DFT results

With rev-vdW-DF2, we obtain for trigonal NbW3S2Se6 (space group #156) (+2.4% isotropic strain within the (0001) plane) a volume of 20.9 Å³ per atom. Calculations on monoclinic ordered Mg0.5Zn0.5O (space group #8) (pressure: 4 GPa) with r²SCAN yield a volume of 11.5 Å³ per atom. With HSE06@PBE, we obtain for Cs2HgBr4 (space group P21) (on the lattice of Cs2HgI4) a computed smallest valence-to-conduction band gap at the same k-point of 3.942 eV. Calculations on hexagonal ordered W0.5Mo0.5Se2 (space group #187) (-2% isotropic strain within the (0001) plane) with HSE06@PBE yield a computed band gap Eg of 1.39 eV. As measured, W0.5Mo0.5Se2 (monolayer, P63/mmc) has an optical gap of 1.57 eV (monolayer, 300 K, photoluminescence). With r²SCAN+rVV10, we obtain for rhombohedral ordered Sn0.3Si0.7 (space group #160) (remark: doubtful: the gap is so narrow that the bands may be inverted) a me* of 0.26 mₑ. Calculations on LiMn2InTe4 (space group I-42m) with GGA-PBE yield a computed smallest valence-to-conduction band gap at the same k-point of 1.496 eV. Calculations on wurtzite GaSb (space group P63mc) (+1% biaxial strain in the (10-10) plane) with GGA-PBEsol yield a lattice parameter c of 7.170 Å, a volumetric mass density of 5.497 g/cc, an average nearest-neighbor distance ⟨dNN⟩ of 2.648 Å, a shortest center-to-vertex distance in the Sb coordination polyhedron of 2.648 Å, a distance from Sb to its farthest first-shell neighbor of 2.674 Å and a strain along the (10-10) plane normal of -0.555 %. Experiment gives unstrained GaSb (cubic, F-43m) a density of 5.61 g/cm³. With rigid-ion Morse (force field), we obtain for alpha-PbO2-type germanium dioxide (space group #60) a volume of 9.3 Å³ per atom. When GeO2 (P42/mnm) is measured, the volume is 9.23 Å³/atom (diffraction). Calculations on monoclinic LiMn2N2F2 (space group #8) (+1% isotropic strain within the (001) plane) with PBE+U (remark: not the ground state) yield a computed band gap Eg of 0.64 eV. With GGA-PBEsol, we obtain for ilmenite-type manganese metastannate (-3% isotropic strain within the (0001) plane) a cell length a of 5.201 Å, a lattice parameter c of 14.88 Å, a volumetric mass density of 6.334 g/cc, an average nearest-neighbor distance ⟨dNN⟩ of 2.041 Å, a shortest center-to-vertex distance in the Mn coordination polyhedron of 2.068 Å and a distance from Mn to its farthest first-shell neighbor of 2.268 Å. When unstrained MnSnO3 (R-3) is measured, a = 5.359, c = 14.505 Å (diffraction). Calculations on monoclinic Ge2BiSbTe5 (space group #8) with GGA-PBEsol yield a computed band gap Eg of 0.00 eV. Calculations on tetragonal Sr2PtTeO6 (space group #87) (+0.75% isotropic strain within the (100) plane) with SevenNet-l3i5 (machine-learned potential) yield a volume of 14.0 Å³ per atom. Calculations on trigonal selenium (space group #154) (under uniaxial strain of -1% in the [0001] direction) with PBE+D3(BJ) yield a ⟨ε⊥⟩ of 0.607 %. With GGA-PBE, we obtain for TbY2O4Cl (space group P4/mmm) (at 3 GPa) a net spin moment of 0.76 μB per atom. With GGA-PBEsol, we obtain for orthorhombic K5AuO2I2 (space group #55) (pressure: 4 GPa) a distance from O to its farthest first-shell neighbor of 2.004 Å and a volume strain εV of -11.34 %. Calculations on Al2PAs (space group Cm) with PET-OMat-S (machine-learned potential) yield a ΔHf of -0.55 eV per atom.